Within PBE+D3(BJ), Al5Cu4Ag (C2/m, #12) is found to have a calculated E_g of 0.00 eV.
Within MACE-MPA-0 (machine-learned potential), Al2Ga2AsSb3 (R3m, #160) (remark: without LO-TO splitting) is found to have a highest phonon wavenumber at q = 0 (without LO–TO splitting) of 324 cm⁻¹.
Nb4Pb3Ba3S16 (C2/m, #12) was studied in DFT (PBE), where its mean atomic volume equals 29.3 A^3/atom.
Within vdW-DF-C09, MnBaAsCl (Cm, #8) ((001) plane strained biaxially by +3.6%, remaining dimensions unchanged) is found to have a magnetic moment per atom of 0.00 μB per atom.
Ni2PdPtSi4 (Pm, #6) (+1.6% equibiaxial strain in (010)) was studied in MACE-MPA-0 (machine-learned potential), where its mean atomic volume equals 13.7 A^3/atom.
Within DFT (PBE), HfN (P63/mmc) (started as P63/mmc) is found to have a density of states N(E) averaged over approximately E_F ± 0.2 eV of 0.253 states/eV per atom.
Within EAM (force field), Al2AgCu2 (R-3m, #166) is found to have a modulus of rigidity (Hill average) of 30.65 GPa, a polycrystalline Young's modulus (Hill) of 84.00 GPa, a C11 of 169.1 GPa, a C12 of 91.52 GPa, a C13 of 78.00 GPa and a C33 of 145.2 GPa.
BiAsSe2 (P3m1, #156) was studied in r2SCAN+rVV10 (remark: doubtful: it includes the strain energy of another functional's geometry), where its E_f equals -0.18 eV atom⁻¹.
Within DFT-LDA, full-Heusler MnCo2Si is found to have a mean atomic volume of 10.5 A^3/atom. As measured, it has a volume of 11.09 Å³/atom (diffraction).
BiFeO3 (R3m) was studied in DFT (PBE), where its hole effective mass (harmonic mean over directions) equals 1.283 m₀ and its largest local spin magnetic moment μ_spin equals 3.512 μB. In the lab, BiFeO3 (R3c) shows an ordered moment of 3.8 μB (for Fe, approximate).
Within WC, Fe17Y2C3 (R-3m, #166) is found to have a magnetic moment per atom of 1.38 μB per atom.
Within DFT-LDA, MnCoPt6 (P4/mmm) is found to have a density of states N(E) averaged over approximately E_F ± 0.2 eV of 1.366 states/eV per atom, a spin polarization near E_F of -30.01 % and a largest local spin magnetic moment μ_spin of 3.675 μB.